First-principles data

According to PET-OMat-S (machine-learned potential), Mn2PdNi5 (space group No. 47) has a Voigt–Reuss–Hill shear modulus of 83.84 GPa, a Hill-averaged Young's modulus of 216.4 GPa, a VRH Poisson's ratio of 0.291, a vL (polycrystal) of 5.654 km s⁻¹, a transverse acoustic velocity vT in polycrystalline form of 3.072 km s⁻¹ and a ΘD (elastic) of 446.8 K.
According to DFT (PBEsol), a two-dimensional (2D) nanosheet of Ge2SSe3 has a D(E) averaged from about 0.2 eV below to about 0.2 eV above EF of 0.255 states/eV per atom.
At the WC level, CsInO2 (space group No. 194) (at 16 gigapascals) shows an electron band mass of 0.32 m0.
According to GW (G0W0 from PBE), rocksalt PbS has a theoretical minimum direct band gap of 0.874 eV. Experiment gives it a smallest direct gap of 0.41 eV (rocksalt, 300 K, direct).
At the DFT (PBEsol) level, FeAlO3 (space group No. 155) (remark: without LO-TO splitting) shows a maximum zone-center phonon frequency (no LO-TO splitting) of 669 cm⁻¹.
According to EDIP (force field), 4H-SiC (ε_biax = -1.2% in the (0001) plane) has a V/N of 10.2 Å³ per atom. In experiments on unstrained SiC (R3m), the volume is 10.33 Å³/atom (diffraction).
At the PBE+D3(BJ) level, HfPtSe4 (space group No. 10) shows a wavenumber of the lowest-lying optical phonon at the Brillouin zone centre (negative if imaginary) of -86.29 cm⁻¹.
According to DFT (r2SCAN), YAlO3 (space group No. 167) has a hole effective mass mh* harmonically averaged over directions of 0.970 m0.